Simulation summary

| Compound | Symmetry | System | Theory | Remark | Cell volume per atom [Å³/atom] | expt. |
|---|---|---|---|---|---|---|
| ordered SrZr0.5Ti0.5O3 | P4/mmm | under 1.5 GPa pressure | CHGNet 0.3.0+D3(BJ) (machine-learned potential) | - | 13.2 | - |
| 4H-silicon carbide | - | -1% isotropic strain within the (10-10) plane | PET-MAD-S 1.6+D3(BJ) (machine-learned potential) | - | 10.1 | unstrained SiC (R3m): volume = 10.33 Å³/atom (diffraction) |
| ordered InGa0.5Al0.5O3 | R3 | under 2 GPa pressure | GGA-PBEsol | - | 10.8 | - |
| ordered In0.75Ga0.25Te0.5Se0.5 | F222 | under 1.5 GPa pressure | DFT-LDA | - | 25.7 | - |
| ordered ZnS0.75Se0.25 | P3m1 | -2% isotropic strain within the (0001) plane | Stillinger-Weber (force field) | - | 20.2 | - |
| Co2Ag2AlAs (cobalt silver aluminum arsenide) | P3m1 | uniaxial [0001] strain of +4.5% | GGA-PBE | - | 15.8 | - |
| Zn7S4Se3 | R3m | ordering with R3m symmetry, 43% of pairs unlike | GGA-PBEsol | - | 20.6 | - |
| TaVSe5 (tantalum vanadium selenide) | Pm | under 2 GPa pressure | PET-OMAD-S+D3(BJ) (machine-learned potential) | doubtful: it relaxed to a cell whose proportions differ from the given one's by over 8% | 22.4 | - |
| ordered Si0.5Ge0.3Sn0.2 | R3m | uniaxial [0001] strain of +1.2% | DFT-LDA | - | 22.9 | - |
| MgNa2SnSe4 (magnesium sodium tin selenide) | C2/m | - | PET-OMAD-S (machine-learned potential) | - | 23.2 | - |
| AgLiH2O2 | Pm | under 16 GPa pressure | GGA-PBEsol | - | 7.9 | - |
| Ca2CrSbO5 | Ima2 | - | PBE+U | - | 13.8 | - |